Simulation summary

Ni2HgSn [P-3m1]; PBE (remark: doubtful: it includes the strain energy of another functional's geometry); E − E(P-6m2 ordering): 24.42 meV per atom
Ce2CoAgIn [Pmc21]; PBE; formation energy from the elements: -0.29 eV/atom
W2MoO9 [P-3m1], +1.2% (11-20) biaxial strain; PBEsol; calculated minimum direct band gap: 0.525 eV
MnFePtNi9 [Amm2], +4.5% uniaxial strain along [100]; PET-OMat-S (machine-learned potential); strain energy per atom: 10.27 meV per atom; tension-positive uniaxial stress: 6.699 GPa
SrBaRhO4 [I4mm], +2.4% (001) biaxial strain; PBE (remark: doubtful); magnetic moment per atom: 0.13 Bohr magnetons per atom
ZrSnO4 [P-3m1], (0001) biaxial strain, ε∥ = +1.5%, ε⊥ = 0; PBE+D3(BJ); mean nearest-neighbour distance: 2.134 Å; minimum first-shell distance around Sn: 2.140 Å; maximum first-shell Sn–neighbour separation r_max: 2.140 Å
ScAl3N4 [Pm-3m], 8 GPa; r2SCAN; lowest optical-branch frequency at the BZ center (negative for an imaginary mode): 270.0 1/cm; mean electronic dielectric constant ε∞: 5.894; n∞ (orientational average): 2.428; optical anisotropy Δn (ne − no): 0.000
hexagonal WO3 [P6/mmm]; PBE; c33: 567.0 GPa; c44: 58.88 GPa; Poisson's ratio (Hill): 0.238; longitudinal sound velocity vl (polycrystalline): 7.244 km s⁻¹; polycrystalline shear wave velocity: 4.247 km s⁻¹; Debye temperature ΘD from the average sound velocity: 563.7 K [measured: WO3 (phase not stated): Debye temperature = 380 K (1 to 55 K, calorimetric, heat capacity)]
Ba2PbSn3O9 [P4/mmm], 10 GPa; HSE06@PBE; calculated minimum direct band gap: 4.014 eV
cubic perovskite NaSbO3; LDA; Voigt–Reuss–Hill shear modulus: 114.4 GPa; isotropic Young's modulus in the Voigt–Reuss–Hill (VRH) scheme: 280.2 GPa; c11: 400.4 GPa; c12: 54.39 GPa; c44: 86.21 GPa; Poisson's ratio (Hill): 0.225
Ag2PbO2 [C2/c]; HSE06@PBE; calculated band gap: 2.45 eV
FePtPdNi [P2/m], +4.5% uniaxial strain along [100], other dimensions held; LDA; magnetic moment per atom: 1.08 Bohr magnetons per atom
Ba2ZrSnO6 [Fm-3m]; HSE06@PBE; calculated minimum direct band gap: 6.035 eV [measured: BaZr0.5Sn0.5O3 (alloy, Pm-3m): band gap = 4.2 eV (UV-vis diffuse reflectance at room temperature)]
Sb2Te3 [R-3m], (0001) biaxial strain, ε∥ = -1.5%, ε⊥ = 0; CHGNet 0.3.0+D3(BJ) (machine-learned potential); lowest optical-branch frequency at the BZ center (negative for an imaginary mode): 17.91 1/cm
Ba2Ta2O7 [Imma]; PBE; calculated band gap: 2.98 eV
anhydrite (CaSO4), (010) biaxial strain, ε∥ = -4.5%, ε⊥ = 0; PBEsol; lowest optical-branch frequency at the BZ center (negative for an imaginary mode): 23.00 1/cm; mean electronic dielectric constant ε∞: 2.865; n∞ (orientational average): 1.692 [measured: unstrained CaSO4 (anhydrite, Cmcm): electronic permittivity = 2.5 (polycrystal, optical frequencies), refractive index = 1.57]
Bi2Te [P4/nmm]; PBE+D3(BJ); crystal density: 10.09 g cm⁻³; mean nearest-neighbour distance: 3.232 Å; a: 3.919 Å; c: 11.70 Å; Bi-site bond length averaged over the 4 nearest neighbours: 3.252 Å
NbSiC2 [P63mc]; PBE; crystal density: 4.849 g cm⁻³; mean nearest-neighbour distance: 1.968 Å; a: 3.209 Å; c: 11.13 Å; Nb-site bond length averaged over the 4 nearest neighbours: 2.084 Å
NbWAs2P2 [Cm], +1.5% uniaxial strain along [001]; r2SCAN; maximum first-shell Nb–neighbour separation r_max: 3.302 Å; mean transverse normal strain: -0.485 %
SrCaCd4P4 [C2/m]; BLYP; electron effective mass: 0.10 m_e
Zr3TiN2 [Pm], +1.2% (010) biaxial strain; PBEsol; maximum first-shell Ti–neighbour separation r_max: 2.130 Å; strain component in the direction normal to (010): -0.639 %
Na2TaNbO6 [R3]; LDA (remark: doubtful: it includes the strain energy of another functional's geometry); formation energy from the elements: -2.89 eV/atom
GeSi2O6 [C222]; revPBE; calculated minimum direct band gap: 4.538 eV
Ru7Rh2Pt5 [P3m1], +2.4% (10-10) biaxial strain; PBEsol; c: 31.47 Å; crystal density: 15.54 g cm⁻³; mean nearest-neighbour distance: 2.633 Å; minimum first-shell distance around Pt: 2.694 Å; maximum first-shell Pt–neighbour separation r_max: 2.957 Å; strain component in the direction normal to (10-10): -1.762 %